DFT results

Nb3TiCN3 (P3m1) was studied in PET-OMAD-S (machine-learned potential), where its cell volume per atom equals 10.5 Å^3/atom.

Within r2SCAN meta-GGA, Pb2S3 (P21/c) (at 2 GPa) is found to have a cell volume per atom of 25.9 Å^3/atom.

Within PET-OMat-S (machine-learned potential), Pt3Cu2IrMo2 (Pmm2) is found to have a cell volume per atom of 14.6 Å^3/atom.

Within MACE-MPA-0 (machine-learned potential), V4CrIr5 (P4/mmm) is found to have a cell volume per atom of 13.7 Å^3/atom.

Within r2SCAN meta-GGA, Cs2GeF6 (Fm-3m) is found to have a cell volume per atom of 19.9 Å^3/atom. As measured, it has a volume of 20.18 Å³/atom (diffraction).

Within MACE-MPA-0 (machine-learned potential), Y3Sc3Ta2O14 (C2) is found to have a cell volume per atom of 12.9 Å^3/atom.

Within GGA-PBEsol, La3Ru2Pb3 (C2/m) is found to have a cell volume per atom of 26.0 Å^3/atom.

PtTiS2Se2 (P-3m1) (-1.5% biaxial strain in the (11-20) plane) was studied in rVV10, where its cell volume per atom equals 20.7 Å^3/atom.

Within r2SCAN meta-GGA, K2ScH5 (P4/mmm) is found to have a cell volume per atom of 19.4 Å^3/atom.

Within r2SCAN meta-GGA, A15 V3Ge (Pm-3n) (+3% uniaxial strain along [110]) is found to have a cell volume per atom of 13.4 Å^3/atom. In the lab, unstrained V3Ge (Pm-3n) shows a volume of 13.48 Å³/atom (diffraction).

CuRuCaSi2 (I-4m2) (-0.5% biaxial strain in the (001) plane) was studied in r2SCAN meta-GGA, where its cell volume per atom equals 16.2 Å^3/atom.

Au3Sn (Fm-3m) was studied in HSE06 hybrid DFT, where its cell volume per atom equals 19.2 Å^3/atom.

Within rev-vdW-DF2, Nb2TiPtS8 (P3m1) (at 1.5 GPa) is found to have a cell volume per atom of 18.4 Å^3/atom.

CdSe (P42/mnm) (+4.5% biaxial strain in the (100) plane) was studied in r2SCAN meta-GGA, where its cell volume per atom equals 30.5 Å^3/atom. In experiments on unstrained CdSe (P63mc), the volume is 28.05 Å³/atom (diffraction).

HfBaS3 (R-3) was studied in MACE-MPA-0 (machine-learned potential), where its cell volume per atom equals 27.3 Å^3/atom.

Within GGA-PBEsol, TiCaH4 (R-3m) is found to have a cell volume per atom of 9.1 Å^3/atom.